Computed values

rhombohedral ordered Mg0.5Zn0.5O (No. 160) (-2% biaxial strain parallel to (10-10)) was studied in PET-MAD-S 1.6 (machine-learned potential), where its mean atomic volume equals 11.6 Å3/atom.

Within DFT (PBE), trigonal NaLiSn4O6 (No. 164) is found to have a mean atomic volume of 16.0 Å3/atom.

Within PET-MAD-S 1.6 (machine-learned potential), SnSi3 (P3m1) is found to have a mean atomic volume of 23.6 Å3/atom.

monoclinic aluminium orthophosphate (No. 4) was studied in SevenNet-0 (machine-learned potential), where its mean atomic volume equals 16.3 Å3/atom. Experiment gives AlPO4 (P3121) a volume of 12.86 Å³/atom (diffraction).

Within r2SCAN meta-GGA, orthorhombic ordered Sc0.8Al0.2N (No. 71) (+3% biaxial strain parallel to (001)) is found to have a mean atomic volume of 11.3 Å3/atom.

Within MACE-MPA-0 (machine-learned potential), Ti2W2NiCu3 (I4mm) is found to have a mean atomic volume of 14.0 Å3/atom.

monoclinic HfWO4 (No. 7) (+0.8% biaxial strain parallel to (010)) was studied in PET-MAD-S 1.6 (machine-learned potential), where its mean atomic volume equals 11.0 Å3/atom.

triclinic CuMnO2 (No. 2) was studied in DFT (PBEsol), where its mean atomic volume equals 11.2 Å3/atom. Measurements on CuMnO2 (C2/m) find a volume of 11.38 Å³/atom (diffraction).

Within GFN1-xTB (tight binding), WMo2ReS8 (Imm2) (+0.8% biaxial strain in the (010) plane) (remark: doubtful: it relaxed to a cell whose proportions differ from the given one's by over 8%) is found to have a mean atomic volume of 17.7 Å3/atom.

Within DFT (PBE), orthorhombic CoNi2B3 (No. 38) (+3% biaxial strain parallel to (001)) is found to have a mean atomic volume of 8.3 Å3/atom.

Within PBE+U, trigonal MgNi2Ge2O8 (No. 165) is found to have a mean atomic volume of 13.1 Å3/atom.

Ba2AgSb (Fm-3m) (-0.5% biaxial strain in the (110) plane) was studied in PBE+D3(BJ), where its mean atomic volume equals 34.7 Å3/atom.

cubic PbCaZrSnO6 (No. 216) was studied in DFT (PBEsol), where its mean atomic volume equals 13.6 Å3/atom.

cubic cadmium metavanadate (No. 225) (under 5 GPa) was studied in DFT-LDA, where its mean atomic volume equals 10.8 Å3/atom. Measurements on CdV2O6 (C2/m) at ambient pressure find a volume of 12.01 Å³/atom (diffraction).

orthorhombic Au2CuInSn4 (No. 31) (under 1 GPa) was studied in DFT (PBEsol), where its mean atomic volume equals 22.6 Å3/atom.

Within DFT-LDA, InGaB2N4 (Pm) is found to have a mean atomic volume of 10.3 Å3/atom.

rhombohedral In3AlP2Sb2 (No. 160) was studied in DFT (PBE), where its mean atomic volume equals 29.9 Å3/atom.

Within DFT (PBE), cubic caesium magnesium fluoride (No. 221) (+1.6% biaxial strain parallel to (001)) is found to have a mean atomic volume of 15.9 Å3/atom.

tetragonal Sc2Ru3Co3C2 (No. 115) was studied in revPBE, where its mean atomic volume equals 12.5 Å3/atom.

cubic ordered Mg0.75Zn0.25O (No. 221) was studied in SevenNet-0 (machine-learned potential), where its mean atomic volume equals 9.8 Å3/atom.

tetragonal PbBi2Te4 (No. 119) (under 6 GPa) was studied in r2SCAN meta-GGA, where its mean atomic volume equals 32.4 Å3/atom.

Within DFT-LDA, trigonal AlB2As3 (No. 164) (under 0.5 GPa) is found to have a mean atomic volume of 15.6 Å3/atom.

Within r2SCAN meta-GGA, B3 aluminium antimonide is found to have a mean atomic volume of 29.6 Å3/atom. In experiments on AlSb (F-43m), the volume is 28.86 Å³/atom (diffraction).

monoclinic YSc4InN6 (No. 8) (-1.5% uniaxial deformation along [010]) was studied in r2SCAN meta-GGA, where its mean atomic volume equals 12.1 Å3/atom.

oP10-iron tetraboride was studied in DFT-LDA, where its mean atomic volume equals 6.9 Å3/atom. Measurements on it find a volume of 7.28 Å³/atom (diffraction).

tetragonal ordered Sn0.5Si0.5S2 (No. 82) was studied in DFT-LDA, where its mean atomic volume equals 22.9 Å3/atom.

tetragonal Pb4C3Ge (No. 115) (under 2 GPa) was studied in r2SCAN meta-GGA, where its mean atomic volume equals 21.2 Å3/atom.

monoclinic Cd6SSe2Te3 (No. 5) was studied in DFT (PBE), where its mean atomic volume equals 26.3 Å3/atom.

ZrTa2C3 (C2/m) (C2/m order with 44% unlike pairs) was studied in PET-MAD-S 1.6 (machine-learned potential), where its mean atomic volume equals 11.7 Å3/atom.

Within DFT (PBEsol), trigonal KAgBr2 (No. 164) (-0.75% biaxial strain parallel to (0001)) is found to have a mean atomic volume of 27.9 Å3/atom.

Within revPBE, orthorhombic FePI (No. 31) (+2% uniaxial deformation along [010]) is found to have a mean atomic volume of 19.4 Å3/atom.

MnVSb2Br2 (Pm) was studied in DFT-LDA (remark: doubtful: the cell isn't fully relaxed), where its mean atomic volume equals 21.8 Å3/atom.